{"compound": "HgZn2S3", "space_group": "Imm2", "method": "DFT-r2SCAN", "volume per atom [Å³ per atom]": 21}
{"compound": "SrCaNI", "space_group": "P-3m1", "system": "-1.5% biaxial strain in the (0001) plane", "method": "DFT-PBEsol", "volume per atom [Å³ per atom]": 23}
{"compound": "NbVB2", "space_group": "Pmc21", "method": "DFT-r2SCAN", "density [g cm⁻³]": 6.675, "avg. NN distance rNN [Å]": 2.065, "a [Å]": 3.071, "unit-cell edge length b [Å]": 4.526, "cell length c [Å]": 5.923, "mean bond length between the V site and its 7 nearest neighbours [Å]": 2.336}
{"compound": "CaCo2As2", "space_group": "P-3m1", "method": "DFT-HSE06", "E_f [eV/atom]": -0.3}
{"compound": "CoPt", "space_group": "Pmma", "method": "DFT-HSE06", "DOS near EF (about ±0.2 eV) [states/eV per atom]": 0.386, "near-EF spin polarization [%]": -43.31, "maximum local spin moment [μB]": 2.466, "experimental value": "CoPt (P4/mmm): ordered moment = 1.7 μB (for Co, on a powder)"}
{"compound": "CdZn2S2Se", "space_group": "C222", "system": "+0.5% isotropic strain within the (001) plane", "method": "DFT-PBEsol", "softest optical mode frequency at q = 0 (negative if unstable) [cm-1]": 29.02}
{"compound": "CaZn2P2", "space_group": "P-3m1", "method": "PBEsol on HSE06 bands+SOC", "one-third of the trace of the electron mobility tensor at 300 K [cm² V⁻¹ s⁻¹]": 136.1, "electron mobility (⊥ c, 300 K) [cm² V⁻¹ s⁻¹]": 181.9, "c-axis electron mobility μn (300 K) [cm² V⁻¹ s⁻¹]": 44.35, "one-third of the trace of the hole mobility tensor at 300 K [cm² V⁻¹ s⁻¹]": 191.6, "hole mobility in the ab plane at 300 K [cm² V⁻¹ s⁻¹]": 228.7, "hole mobility μh along [001] at 300 K [cm² V⁻¹ s⁻¹]": 117.2}
{"compound": "Bi6WO12", "space_group": "R-3", "method": "DFT-PBEsol", "remark": "doubtful: two programs disagree under PBEsol", "ε(0)": 58}
{"compound": "Zr2AuAl3", "space_group": "R-3m", "method": "DFT-r2SCAN", "basal-plane ρe-ph at 300 K [μΩ-cm]": 50.42, "ρc (phonon-limited, 300 K) [μΩ-cm]": 40.79, "λep": 0.285, "electronic mean free path ℓ at 300 K [nm]": 5.108}
{"compound": "Hf2Zr2As", "space_group": "P-3m1", "method": "DFT-HSE06", "DOS near EF (about ±0.2 eV) [states/eV per atom]": 0.543, "GH [GPa]": 44.83, "aggregate Young's modulus Y (VRH) [GPa]": 117.5, "single-crystal elastic constant C11 [GPa]": 176.2, "single-crystal elastic constant C12 [GPa]": 73.60, "single-crystal elastic constant C13 [GPa]": 64.59}
{"compound": "Ca2Li3", "space_group": "P-3m1", "method": "PET-MAD-S 1.6 (machine-learned potential)", "bulk elastic modulus [GPa]": 14}
{"compound": "CsYSnCl6", "space_group": "P312", "system": "ε_biax = -2.25% in the (0001) plane, all other strains zero", "method": "r2SCAN+SOC", "energy difference ΔE with respect to the unstrained lattice [meV/atom]": 5.276, "mean in-plane stress (negative in compression) [GPa]": -1.037}
{"compound": "Au2ZnSiTe4", "space_group": "I-4", "method": "GW (G₀W₀@r2SCAN)", "calculated minimum direct band gap [eV]": 0.568}
{"compound": "K2SnSe3", "space_group": "P-1", "system": "-1% isotropic strain within the (001) plane", "method": "DFT-r2SCAN", "remark": "without LO-TO splitting", "ω_max(Γ) [cm-1]": 267}
{"compound": "CuV2O6", "space_group": "P-1", "method": "DFT-PBEsol", "maximum local spin moment [μB]": 0.562, "experimental value": "ordered moment = 0.72 μB (triclinic, for Cu, 0 K, powder neutron diffraction with NMR extrapolation)"}
{"compound": "Sn3S2Se4", "space_group": "Cm", "method": "r2SCAN+D3(BJ)", "smallest first-neighbour distance of sulfur [Å]": 2.582, "distance from sulfur to the furthest atom in its first coordination sphere [Å]": 2.612}